First-principles data

When the (11-20) surface plane of CdHgZnSe₃ [P3m1] (film thickness 10.5 Å) is calculated with DFT-PBEsol, the conduction band minimum below the vacuum level is 4.58 eV.
When the (11-20) surface plane of AuGaSeTe [R3m] (film thickness 6.4 Å) is calculated with DFT-PBEsol, the conduction band minimum below the vacuum level is 4.64 eV.
We ran DFT (LDA) on an isolated sheet of antimony(III) bromide (SbBr₃) [R-3] (layer count 2) and found that its conduction band minimum below the vacuum level is 4.32 eV.
We ran r2SCAN+rVV10 on the (11-20) surface plane of In₄AlP₃As₂ [R3m] (film thickness 6.2 Å) and found that its conduction band minimum below the vacuum level is 4.65 eV.
When the (11-20) surface plane of rhombohedral perovskite BiAlO₃ (film thickness 5.4 Å) is calculated with DFT-PBE, the conduction band minimum below the vacuum level is 2.64 eV.
We ran DFT-PBEsol on a neutral Se monovacancy (VSe) (site 3 of 3) in a sheet of Ga₆TeSe₅ (supercell of 36 atoms) (remark: doubtful) and found that its conduction band minimum below the vacuum level is 4.53 eV.
When the (110) surface of Mg2CdO3 [I4/mmm] (4.4 Å film) is calculated with DFT-PBE, the conduction band minimum below the vacuum level is 3.15 eV.
When the (11-20) surface plane of LaAgO₂ [R-3m] (film thickness 5.8 Å) is calculated with HSE06@PBE, the conduction band minimum below the vacuum level is 1.55 eV.
We ran PBE+D3 on a sheet of Bi2Te2S [R3m] (2 layers) (remark: doubtful) and found that its conduction band minimum below the vacuum level is 4.11 eV.
We ran DFT (LDA) on the (10-10) surface plane of Cu₂GaAlO₄ [P-3m1] (film thickness 5.0 Å) and found that its conduction band minimum below the vacuum level is 4.31 eV.
We ran HSE06@PBE on the (11-20) surface of BAlNP [R3m] (9.5 Å film) and found that its conduction band minimum below the vacuum level is 3.66 eV.
We ran WC on an isolated sheet of silicon monophosphide (SiP) and found that its conduction band minimum below the vacuum level is 3.91 eV.
When the (0001) surface plane of InCu₃O₂ [R-3m] (film thickness 6.5 Å) is calculated with DFT-PBEsol, the conduction band minimum below the vacuum level is 3.89 eV.
When a sheet of Sb2Te3 [Pnma] (1 layer) is calculated with HSE06@PBE, the conduction band minimum below the vacuum level is 3.83 eV.
When the (001) surface of ZnSnO3 [C2/m] (18.0 Å film) is calculated with HSE06@PBE, the conduction band minimum below the vacuum level is 6.28 eV.
When CaO (Fm-3m) is measured, the electron affinity is 1 eV. When the (001) surface plane of burnt lime (CaO) (film thickness 9.6 Å) is calculated with DFT-PBEsol, the conduction band minimum below the vacuum level is 1.09 eV.
We ran DFT (LDA) on an isolated sheet of alpha-titanium nitride bromide [Pmmn] (layer count 2) and found that its conduction band minimum below the vacuum level is 5.91 eV.
When the (311) surface of SrB6 [Pm-3m] (5.0 Å film) is calculated with DFT-r2SCAN, the conduction band minimum below the vacuum level is 3.24 eV.
When a sheet of MoSeTe [P63mc] (2 layers) is calculated with rev-vdW-DF2 (remark: doubtful), the conduction band minimum below the vacuum level is 3.68 eV.
When SrTe (Fm-3m) is measured, the electron affinity is 2.4 eV (temperature dependence of conductivity and thermionic emission). When the (110) surface plane of rocksalt strontium monotelluride [Fm-3m] (film thickness 11.9 Å) is calculated with DFT-PBE, the conduction band minimum below the vacuum level is 2.60 eV.
We ran DFT-PBEsol on the (010) surface plane of ordered Hf₀.₅Ti₀.₅O₂ [Pc] (film thickness 15.8 Å) and found that its conduction band minimum below the vacuum level is 4.81 eV.
Measurements on GaSe (phase not stated) find an electron affinity of 3.35 eV. When an isolated sheet of 3R-gallium monoselenide (1-layer-thick film) is calculated with DFT (LDA), the conduction band minimum below the vacuum level is 3.94 eV.
We ran DFT-PBEsol on the (010) surface plane of InGa₂Al₃N₆ [Cm] (film thickness 14.4 Å) and found that its conduction band minimum below the vacuum level is 3.95 eV.
When an isolated sheet of WSTe [R3m] (layer count 2) is calculated with DFT-HSE06 (remark: doubtful), the conduction band minimum below the vacuum level is 2.91 eV.
We ran DFT (LDA) on the (100) surface of YSc2InN4 [I4/mmm] (11.6 Å film) and found that its conduction band minimum below the vacuum level is 3.27 eV.
We ran optB88-vdW on an isolated sheet of 1T-hafnium(IV) sulfide [P-3m1] (layer count 4) and found that its conduction band minimum below the vacuum level is 5.45 eV.
We ran DFT-HSE06 on an isolated sheet of BiInSe₂Te [R3m] (1-layer-thick film) and found that its conduction band minimum below the vacuum level is 4.71 eV.
We ran DFT-PBEsol on the (11-20) surface plane of Hg₂PBr [R3m] (film thickness 4.3 Å) and found that its conduction band minimum below the vacuum level is 3.90 eV.
We ran DFT-PBE on the (110) surface of chalcopyrite ZnSiP2 [I-42d] (9.5 Å film) and found that its conduction band minimum below the vacuum level is 4.57 eV.
We ran DFT-r2SCAN on the (010) surface plane of ferroelectric sodium nitrite (film thickness 8.2 Å) and found that its conduction band minimum below the vacuum level is 4.37 eV.
We ran LAK on a sheet of Ge2Sc2S5 [P-3m1] (1 layer) and found that its conduction band minimum below the vacuum level is 4.76 eV.
We ran DFT-r2SCAN on the (110) surface plane of Pb₂Sn₄Se₃Te₃ [P2/m] (film thickness 3.8 Å) and found that its conduction band minimum below the vacuum level is 4.06 eV.